{"compound": "Li2PbGeS4", "space_group": "I-42m", "system": "-1.2% uniaxial strain along [001]", "lab value": "unstrained Li2PbGeS4 (I-42m): band gap 2.41 eV", "method": "HSE06", "calculated energy band gap [eV]": 3.08}
{"compound": "LiGaS2", "space_group": "I-42d", "method": "PET-OMat-S (machine-learned potential)", "second-order elastic constant C44 [GPa]": 35.14, "ν (Hill average)": 0.270, "longitudinal wave velocity of the polycrystalline aggregate [km s⁻¹]": 5.152, "transverse sound velocity v_t of the polycrystalline aggregate [km s⁻¹]": 2.892, "θ_D^el [K]": 350.2}
{"compound": "Na4Li2PSb", "space_group": "Amm2", "method": "r2SCAN+SOC", "direction-averaged hole mass m_h (harmonic mean) [mₑ]": 0.678}
{"compound": "Pb4Sn2SeSTe4", "space_group": "C2", "method": "PBE0", "cell volume per atom [Å^3/atom]": 31.7}